{"compound": "Ag3AlGa2O6", "space_group": "C2/m", "method": "r2SCAN+D3(BJ)", "average volume per atom [Å3/atom]": 12}
{"compound": "gallium arsenide (GaAs)", "space_group": "P63/mmc, #194", "method": "r2SCAN", "average volume per atom [Å3/atom]": 19, "measured": "GaAs (F-43m): volume 22.59 Å³/atom (diffraction)"}
{"compound": "Al3Ni2Sr", "space_group": "P6/mmm, #191", "method": "HSE06", "average volume per atom [Å3/atom]": 17}
{"compound": "Ca6OSn2", "space_group": "Fm-3m, #225", "method": "r2SCAN", "average volume per atom [Å3/atom]": 27}
{"compound": "As2BaCaCd", "space_group": "Cmc21, #36", "method": "PET-MAD-S 1.6 (machine-learned potential)", "average volume per atom [Å3/atom]": 28}
{"compound": "BaGaPtSn2", "space_group": "Fmm2, #42", "method": "PBEsol", "average volume per atom [Å3/atom]": 25}
{"compound": "In3Al2AsSb4", "space_group": "R3m", "method": "optPBE-vdW", "average volume per atom [Å3/atom]": 33}
{"compound": "manganese metasilicate (MnSiO3)", "space_group": "R-3, #148", "method": "PBEsol", "average volume per atom [Å3/atom]": 9, "measured": "MnSiO3 (P-1): volume 11.60 Å³/atom (diffraction)"}
{"compound": "IrRuW2", "space_group": "P4/mmm, #123", "method": "LDA", "average volume per atom [Å3/atom]": 14}
{"compound": "Nb3Ta2Ti", "space_group": "P4/mmm, #123", "system": "-1.5% axial strain in the [110] direction", "method": "OFR2", "average volume per atom [Å3/atom]": 17}
{"compound": "α-tantalum", "system": "+1% axial strain in the [001] direction", "method": "PET-OMat-S (machine-learned potential)", "average volume per atom [Å3/atom]": 18, "measured": "unstrained Ta (Im-3m): volume 18.01 Å³/atom (diffraction)"}
{"compound": "BiInO4", "space_group": "P2/c, #13", "system": "+1.5% equibiaxial strain in (001)", "method": "r2SCAN", "average volume per atom [Å3/atom]": 13}
{"compound": "Ba4FN3", "space_group": "Pm-3m, #221", "method": "PBEsol", "average volume per atom [Å3/atom]": 22}
{"compound": "Al2MgSe4", "space_group": "R-3m, #166", "method": "r2SCAN+D3(BJ)", "average volume per atom [Å3/atom]": 24}
{"compound": "C5Nb2Si2Ta", "space_group": "P3m1, #156", "method": "r2SCAN+D3(BJ)-ATM", "average volume per atom [Å3/atom]": 13}
{"compound": "CsP3", "space_group": "I4/mcm, #140", "method": "r2SCAN", "average volume per atom [Å3/atom]": 38}
{"compound": "MgMnSe2", "space_group": "Cm, #8", "method": "r2SCAN", "remark": "not the ground state", "average volume per atom [Å3/atom]": 26}
{"compound": "SrGe2Bi", "space_group": "P4/mmm", "method": "PBEsol", "average volume per atom [Å3/atom]": 25}
{"compound": "molybdenum monoarsenide (MoAs)", "space_group": "P63/mmc, #194", "method": "WC", "average volume per atom [Å3/atom]": 16}
{"compound": "Al4As3GaN2", "space_group": "I-4m2, #119", "method": "LDA", "average volume per atom [Å3/atom]": 16}
{"compound": "CaSr3Te4", "space_group": "Cmmm, #65", "method": "r2SCAN+D3(BJ)", "average volume per atom [Å3/atom]": 36}
{"compound": "In3Mo2Sb", "space_group": "Fmm2, #42", "method": "PBEsol", "average volume per atom [Å3/atom]": 21}
{"compound": "NaRhS2", "space_group": "P-3m1, #164", "system": "+1% axial strain in the [11-20] direction", "method": "r2SCAN", "average volume per atom [Å3/atom]": 18}
{"compound": "Al4Cu3Ru", "space_group": "P4/mmm, #123", "method": "PBEsol", "average volume per atom [Å3/atom]": 13}
{"compound": "LaPtSn3", "space_group": "I4mm", "method": "HSE06", "average volume per atom [Å3/atom]": 26}
{"compound": "RbHI2", "space_group": "I4/mcm", "method": "PBEsol+D3(BJ)", "average volume per atom [Å3/atom]": 34}
{"compound": "bismuth diselenide (BiSe2)", "space_group": "Ibam, #72", "method": "vdW-DF3-opt1", "average volume per atom [Å3/atom]": 28}
{"compound": "Au3HgMg2Y2", "space_group": "I4mm, #107", "method": "HSE06", "average volume per atom [Å3/atom]": 21}
{"compound": "H3PdRb", "space_group": "P63/mmc, #194", "method": "PBEsol", "average volume per atom [Å3/atom]": 16}
{"compound": "MgCd4Te5", "space_group": "I-4m2", "method": "r2SCAN", "average volume per atom [Å3/atom]": 35}
{"compound": "AlMg2NaS4", "space_group": "I-42m, #121", "system": "-1.2% equibiaxial strain in (100)", "method": "r2SCAN+D3(BJ)", "average volume per atom [Å3/atom]": 22}
{"compound": "Al4Cr", "space_group": "Im-3m, #229", "method": "AM05", "average volume per atom [Å3/atom]": 18}